First-principles data

WC predicts that K2SBr6 (Fm-3m) has an average volume per atom of 29.5 A^3/atom.
AM05 gives Cd2Hg4SeS5 (Cm) an average volume per atom of 25.6 A^3/atom.
r2SCAN gives InBiO2 (P63/mmc) (-2.4% biaxial strain in the (11-20) plane) an average volume per atom of 16.4 A^3/atom.
PBEsol+D3 gives MgS3Zn2 (I-4m2, tetragonal) an average volume per atom of 19.8 A^3/atom.
In the lab, unstrained HgTe (F-43m) shows a volume of 34.01 Å³/atom (diffraction). r²SCAN+rVV10 predicts that HgTe (P42/mnm, tetragonal) ((001) in-plane biaxial strain of +1.5%) has an average volume per atom of 37.6 A^3/atom.
r2SCAN predicts that CNb2Sb MAX phase has an average volume per atom of 16.0 A^3/atom.
MACE-MPA-0 (machine-learned potential) gives AgCuLa2P4Zn2 (Cm, monoclinic) an average volume per atom of 20.3 A^3/atom.
HSE06 predicts that Pb4GeS4Se (R3m) has an average volume per atom of 25.9 A^3/atom.
PET-OMAD-S (machine-learned potential) gives AsPTa2 (Pmc21, orthorhombic) an average volume per atom of 16.5 A^3/atom.
PET-OMat-S (machine-learned potential) predicts that AgCuSn (Amm2, orthorhombic) has an average volume per atom of 19.0 A^3/atom.
PET-OMat-S (machine-learned potential) gives AgAuTi (I4mm, tetragonal) an average volume per atom of 17.2 A^3/atom.
LDA predicts that SbSe3Te2 (Pm, monoclinic) has an average volume per atom of 26.5 A^3/atom.
mBEEF gives Cd3SnTe4 (I-42m) an average volume per atom of 38.1 A^3/atom.
HSE06 gives Zr2CO (R-3m) (-1% uniaxial strain along [0001]) an average volume per atom of 12.4 A^3/atom.
r²SCAN+SOC gives In3PdPt2Zn3Zr3 (Imm2, orthorhombic) (under 20 GPa) an average volume per atom of 15.9 A^3/atom.
r2SCAN gives Co3Si (P63/mmc, hexagonal) an average volume per atom of 10.1 A^3/atom.
BLYP gives Au2GeY3 (P4/mmm, tetragonal) an average volume per atom of 24.5 A^3/atom.
WC gives Mg4Se5Zn (I4/m, tetragonal) an average volume per atom of 20.3 A^3/atom.
As measured, AgO (I41/a) has a volume of 13.31 Å³/atom (diffraction). r2SCAN predicts that AgO (I41/a) has an average volume per atom of 13.4 A^3/atom.
PET-OMat-S+D3(BJ) (machine-learned potential) predicts that Ga4AlAs4N (P1) has an average volume per atom of 19.8 A^3/atom.
WC gives ZrNbB4 (Pmmm) (1 + 1 superlattice) an average volume per atom of 9.6 A^3/atom.
PBEsol gives Ru5Si4Ti (P4/mmm, tetragonal) an average volume per atom of 12.7 A^3/atom.
mBEEF gives AlAs2In2Sb (I-4m2, tetragonal) (under 4.5 GPa) an average volume per atom of 26.5 A^3/atom.
PET-OMat-S (machine-learned potential) predicts that Rb2ZrClI3Br2 (Cm) has an average volume per atom of 42.1 A^3/atom.